[r²SCAN] CdSeO4 [#31] (remark: without LO-TO splitting): highest zone-center phonon frequency = 895 cm⁻¹
[r2SCAN+U] CdV2(P2O7)2 [#2] (remark: without LO-TO splitting): highest zone-center phonon frequency = 1282 cm⁻¹
[r²SCAN] La2PN [#13] (remark: without LO-TO splitting): highest zone-center phonon frequency = 401 cm⁻¹
[r2SCAN+rVV10] Mo3Te2S4 [#156] (remark: has imaginary modes; without LO-TO splitting): highest zone-center phonon frequency = 453 cm⁻¹
[r2SCAN+rVV10] MoO3-II [#11] (remark: without LO-TO splitting): highest zone-center phonon frequency = 1048 cm⁻¹ [experimental value: MoO3 (orthorhombic alpha, Pnma): highest zone-centre phonon 994 cm⁻¹ (powder, micro-Raman)]
[r2SCAN+rVV10] C2H10N2O12S4Zn3 [C2/c] (remark: without LO-TO splitting): highest zone-center phonon frequency = 3333 cm⁻¹
[r²SCAN] Sr2Ag(BO3)2 [#12] (remark: without LO-TO splitting): highest zone-center phonon frequency = 1341 cm⁻¹
[r2SCAN+rVV10] Pb3SnTe4 [Pmn21] (remark: has imaginary modes; without LO-TO splitting): highest zone-center phonon frequency = 137 cm⁻¹ [experimental value: Sn0.25Pb0.75Te (alloy, Fm-3m): highest zone-centre phonon 35.7 cm⁻¹ (film, 300 K, infrared reflectivity)]